Simulation summary

1. Sn₃S₂Se₄ (space group R3, No. 146), sheet, 1 layer: PET-OMat-S+D3(BJ) (machine-learned potential) cleavage energy 0.34 J m⁻²
2. MoSSe (space group P6̄m2, No. 187), Sb atom occupying a Mo lattice site (next to 6 S), 1 in 8: PBE+D3(BJ) substitution energy E_sub 4.68 eV
3. TiSi, (001) film, about 10 Å thick, with Pt for the outermost Si: PBE DOS near EF (about ±0.2 eV) 0.907 states/eV per atom, spin polarisation in the vicinity of the Fermi level 1.83 %, maximum atom-resolved spin moment 0.311 μB
4. beta-Si₃N₄ (0001) (space group P6₃/m, No. 176), 5.8 Å film: PBEsol conduction band minimum below the vacuum level 3.89 eV; vs experiment: Si3N4 (amorphous): electron affinity 2.1 eV
5. AgCo (space group P6̄m2, No. 187): SCAN DOS near EF (about ±0.4 eV) 0.544 states/eV per atom, spin polarisation in the vicinity of the Fermi level -51.75 %, maximum atom-resolved spin moment 1.926 μB
6. InGa4As4Sb (space group R3m), (11-20) surface, 4.1 Å film: HSEsol calculated min. direct gap 2.248 eV
7. GeSiO₄ (110) (space group I4₁md, No. 109), 6.5 Å film: PBE0@PBE conduction band minimum below the vacuum level 4.62 eV
8. W₃TaSi₈ (space group P4/mmm, No. 123), Mo atom occupying a W lattice site (site 2 of 2), 1 in 6: LDA (VWN) DOS near EF (about ±0.4 eV) 0.230 states/eV per atom
9. YKF₄ (space group R3̄m, No. 166): PBEsol heat of formation -3.71 eV/atom
10. AlSc₃N₄ (112̄0) (space group R3̄m, No. 166), 6.2 Å film: SCAN (remark: doubtful: it includes the strain energy of another functional's geometry) surface energy γ 2.69 J m⁻²
11. AuAgF₄ (space group I4/mcm, No. 140): LDA cell parameter a 5.522 Å, c-axis length 10.59 Å; vs experiment: a = 5.791, c = 10.817 Å (diffraction)
12. body-centered tetragonal In (001), 6.8 Å film: PBEsol surface energy γ 0.49 J m⁻²; vs experiment: In (I4/mmm): mean surface energy 0.63 J/m² (generally measured just below melting point)
13. ZrSeS₂ (space group Pm, No. 6), sheet, 2 layers: r2SCAN+rVV10 calculated min. direct gap 1.058 eV
14. Al₂BN₃, neutral Al vacancy in a sheet, 24-atom cell: PBEsol calculated largest spacing between adjacent energy levels near the Fermi level 2.017 eV, calculated energy gap between occupied and unoccupied states 0.179 eV
15. GaInNAs (space group R3m, No. 160), neutral As antisite on the In site, 28-atom cell, from the pure elements: PET-OMat-S (machine-learned potential) ΔEf 2.05 eV
16. GaAlN₂ (space group P4̄m2, No. 115), neutral Ga vacancy, 32-atom cell: PBE (remark: doubtful: the cell, or its vacuum, may be too small for this result) cell spin magnetic moment 1 μB, maximum atom-resolved spin moment 0.322 μB